Crystal & Space group & Case & Theory & Remark & Result & observed \\
\hline
Ta2S5 & C2/m & - & DFT (PBEsol) & - & lattice constant a 15.14 Å; lattice constant b 4.659 Å; density 4.959 g/cm³; mean distance to the nearest neighbour 2.277 Å; β of the conventional cell 91.36 °; shortest distance from Ta to its first shell of neighbours 2.180 Å & - \\
hexagonal close-packed Ta & - & - & DFT (PBEsol) & - & density 16.59 g/cm³; mean distance to the nearest neighbour 2.868 Å; lattice constant a 2.868 Å; lattice constant c 5.087 Å; mean distance from the Ta site to its 12 nearest neighbours 2.951 Å & Ta (cubic, Im-3m): density = 16.6 g/cm³ \\
Tl3AsS3 & R3m, No. 160 & - & HSE06@PBE & - & calculated smallest direct gap 1.301 eV & - \\
LiNaClBr & R3m, No. 160 & (0001) biaxial strain, ε = +3% & PBE0@PBE & - & calculated band gap 6.39 eV & - \\
cubic GaN & - & - & HSE06 hybrid DFT & - & calculated smallest direct gap 2.763 eV & band gap = 3.3 eV (zincblende, 0 K) \\
ZrO2 & P4_2/nmc, No. 137 & (001) biaxial strain, ε = +2.4% & SevenNet-l3i5 (machine-learned potential) & without LO-TO splitting & highest zone-center phonon 603 cm⁻¹ & unstrained ZrO2 (tetragonal, P42/nmc): highest zone-centre phonon = 648 cm⁻¹ (powder, Raman spectroscopy) \\
Ni4N & R-3m, No. 166 & - & DFT (PBE) & - & density 8.143 g/cm³; mean distance to the nearest neighbour 2.153 Å; lattice constant a 2.616 Å; lattice constant c 25.68 Å; shortest distance from Ni to another atom 1.948 Å & - \\
Au2SrSnO4 & P-3m1, No. 164 & - & MACE-MPA-0 (machine-learned potential) & - & shear modulus (Hill average) 17.89 GPa; Young's modulus (Hill average) 48.62 GPa; elastic constant C11 67.97 GPa; elastic constant C12 34.43 GPa; elastic constant C13 48.49 GPa; elastic constant C33 175.9 GPa & - \\
ordered PbS0.5Se0.5 & R-3m, No. 166 & -1% uniaxial strain parallel to [1-100] & DFT-LDA & - & volume 26.0 Å³ per atom & - \\
FePt2Ni9 & P4/mmm, No. 123 & -1% uniaxial strain parallel to [001] & DFT (PBE) & - & mean transverse strain 0.380 % & - \\
Al4NPAs2 & Cm, No. 8 & - & MACE-MPA-0 (machine-learned potential) & - & bulk modulus 89 GPa & - \\
MgZn2Se3 & P3m1, No. 156 & - & rSCAN & - & electron effective mass 0.15 electron masses & - \\
Ti2NbN3 & C2/m, No. 12 & - & revPBE & - & density of states within about 0.4 eV of the Fermi level 0.420 states/eV per atom & - \\
CdI2 & - & two-dimensional crystal, +1.6% in-plane biaxial strain & HSE06 hybrid DFT & - & calculated smallest direct gap 3.751 eV & - \\
Bi2S3 & - & two-dimensional crystal, uniaxial ε = +6% along the shortest lattice translation & HSE06@PBE & - & calculated band gap 1.28 eV & - \\
AgO & P42/mmc & -1.6% biaxial strain in the (001) plane & r2SCAN meta-GGA & without LO-TO splitting & highest zone-center phonon 475 cm⁻¹ & - \\